Simulation summary

Calculations on tetragonal Cs2InF5 [P4/mmm, no. 123] with HSE06+BSE yield an electron–hole binding energy of the lowest direct excitonic state of 2.255 eV, a lowest bright exciton energy of 5.204 eV and a refractive index at 589 nm including excitonic effects of 1.537.
With AM05, we obtain for tetragonal Au5Al2 [I4/mmm, no. 139] (at 2.5 GPa) a R at 589 nm of 62.43 %, an optical constant n at 589 nm of 1.804, an optical extinction coefficient at a wavelength of 589 nm of 3.368, an optical constant n at 193 nm of 1.658 and an optical extinction coefficient at a wavelength of 193 nm of 1.510.
With GW (G0W0 from PBE), we obtain for HgBr2 [Cmc21] (at 1.5 GPa) a calculated min. direct gap of 3.230 eV. In the lab, HgBr2 (Cmc21) at ambient pressure shows a band gap of 3.3 eV.
With GGA-PBEsol, we obtain for rhombohedral ScRh4In3 [R-3m, no. 166] an average volume per atom of 16.1 Å3/atom.
Calculations on tetragonal HfOs4Zn2Ge [P4/mmm, no. 123] with r²SCAN yield a D(E) averaged from about 0.2 eV below to about 0.2 eV above EF of 0.784 states/eV per atom, a Voigt–Reuss–Hill shear modulus of 107.3 GPa, a VRH Young's modulus of 280.9 GPa, a C11 of 407.9 GPa, a C12 of 121.8 GPa and a C13 of 200.7 GPa.
Calculations on monoclinic In3GaPAs3 [Cm, no. 8] with BEEF-vdW (remark: doubtful: it includes the strain energy of another functional's geometry) yield an E_form of -0.22 eV per atom.
Calculations on tetragonal SrCu2Se4 [I41/a, no. 88] (+3.6% biaxial strain parallel to (001)) with r²SCAN yield a lattice constant a of 8.006 Å, a c of 11.08 Å, a ρ_calc of 4.962 g/cm³, an average nearest-neighbour interatomic distance of 2.476 Å, a shortest center-to-vertex distance in the Se coordination polyhedron of 2.356 Å and a longest Se bond length in the first coordination shell of 2.451 Å.
Calculations on cubic TiTa2Mo [Fm-3m, no. 225] with r²SCAN yield an E_form of -0.04 eV per atom.
With PBEsol+SOC, we obtain for tetragonal Al7PSb6 [I-4m2, no. 119] (remark: doubtful: it includes the strain energy of another functional's geometry) an E_form of -0.14 eV per atom.
With PET-OMat-S (machine-learned potential), we obtain for Zn6STe5 [P3m1] (remark: without LO-TO splitting) a highest Γ-point phonon frequency of 289 cm-1.
Calculations on tetragonal MnFe2Pt2Ni5 [P4mm, no. 99] with PET-OMat-S (machine-learned potential) (remark: without LO-TO splitting) yield a highest Γ-point phonon frequency of 266 cm-1.
Calculations on tetragonal HfPd2In [P4/mmm, no. 123] (uniaxial strain ε = +1.5% along [100]) with r²SCAN (remark: without LO-TO splitting) yield a highest Γ-point phonon frequency of 164 cm-1.